Computed values

HSE06 predicts that KCa2InI6 (potassium calcium indium iodide) (space group R3) has a theoretical bandgap energy of 3.95 eV.
r2SCAN predicts that C3PbSi3Sn (space group Pm) (keeping the GeSi3C3Sn lattice) (remark: without LO-TO splitting) has a top zone-centre optical mode of 871 cm^-1.
PBEsol predicts that Na6TePo2 (space group Immm) has a static dielectric constant ε0 of 8.4.
HSE06 predicts that Mg2YCo2 intermetallic (space group I4/mmm) has a lowest q = 0 optical phonon frequency ν_opt (minus sign if imaginary) of 107.5 cm^-1.
r2SCAN+D3(BJ) predicts that LaInO3 (lanthanum indium oxide) (space group R-3c) has a highest Gamma-point phonon wavenumber of the calculated cell of 657.3 cm^-1.
HSE06 predicts that AsMgPSi (space group I212121) has a lowest q = 0 optical phonon frequency ν_opt (minus sign if imaginary) of 102.4 cm^-1.
PET-OMat-S (machine-learned potential) gives BiO2 (bismuth oxide) (space group C2/c) (remark: without LO-TO splitting) a top zone-centre optical mode of 624 cm^-1.
PBEsol+DMFT predicts that eta-Ti3N2 (space group R-3m) has a long-time d-shell moment in the paramagnet (maximum over sites) of 0.187 μ_B, a largest instantaneous d-shell moment m_inst of 1.567 μ_B and a QP mass enhancement of 1.244.
HSE06 predicts that MgCdZn2S4 (magnesium cadmium zinc sulfide) (space group P3m1) has a theoretical direct gap Eg,dir of 2.843 eV.
r2SCAN gives CdNaPSe4 (space group I-4) a volume of 30.6 Å³/atom.
HSE06 gives Ta2GaC (tantalum gallium carbide) (space group R3m) a density of states within about 0.2 eV of the Fermi energy of 0.287 states/eV per atom and an average band velocity magnitude at EF of 6.613 10⁵ m/s.
rev-vdW-DF2 predicts that Se4Sn3Te2 (space group P-3m1) (remark: doubtful: it relaxed to a cell whose proportions differ from the given one's by over 8%) has a lowest q = 0 optical phonon frequency ν_opt (minus sign if imaginary) of 18.45 cm^-1.
r2SCAN predicts that O2Pt3S2Te2 (space group Cm) has a density of states within about 0.4 eV of the Fermi energy of 0.137 states/eV per atom, a G_VRH of 32.94 GPa, a Young's modulus E in the Hill approximation of 82.01 GPa, a highest Gamma-point phonon wavenumber of the calculated cell of 402.8 cm^-1, a Poisson's ratio νH in the Hill approximation of 0.245 and a polycrystalline longitudinal sound velocity of 3.190 km/s.
SevenNet-l3i5+D3(BJ) (machine-learned potential) predicts that FGdTe (space group P4/nmm) has an elastic stiffness c44 of 39.53 GPa, a Poisson's ratio νH in the Hill approximation of 0.330, a polycrystalline longitudinal sound velocity of 3.974 km/s, a transverse acoustic velocity vT in polycrystalline form of 2.002 km/s and a Debye temperature from elastic constants of 241.2 K.
SCAN+rVV10 predicts that B2CdGeO6 (space group R-3) has a volume of 9.6 Å³/atom.
GFN1-xTB (tight binding) gives Sn2Si3Ge5 (space group R3m) a volume of 24.9 Å³/atom.
r2SCAN gives Mg3La3Zn2Al intermetallic (space group P-62m) a heat of formation of -0.29 eV/atom.
TM predicts that Zr2Ga intermetallic (space group I4/mcm) has a volume of 20.1 Å³/atom. In the lab, it shows a volume of 20.39 Å³/atom (diffraction).
PBEsol predicts that Be3Cd2STe4 (space group R3m) has a K0 of 55 GPa.
PET-OMAD-S (machine-learned potential) gives Ti2RuMoN2 (titanium ruthenium molybdenum nitride) (space group Imm2) (remark: without LO-TO splitting) a top zone-centre optical mode of 612 cm^-1.
HSE06 predicts that Bi2O2Se (space group I4/mmm) (biaxially strained by +2% in the (100) plane) has a lowest q = 0 optical phonon frequency ν_opt (minus sign if imaginary) of -46.25 cm^-1.
HSE06 gives famatinite (Cu3S4Sb) (uniaxially strained by +2% along [100]) a ΔE vs. the undeformed cell of 1.249 meV per atom and a uniaxial stress (+ tensile, − compressive) of 1.028 GPa.
r2SCAN predicts that Ta3Be2 (space group P4/mbm) (on the lattice of Ta3B2) has a density of states within about 0.2 eV of the Fermi energy of 0.743 states/eV per atom.
SevenNet-0 (machine-learned potential) predicts that AuTaF6 (gold tantalum fluoride) (space group P42/mcm) (remark: without LO-TO splitting) has a top zone-centre optical mode of 671 cm^-1.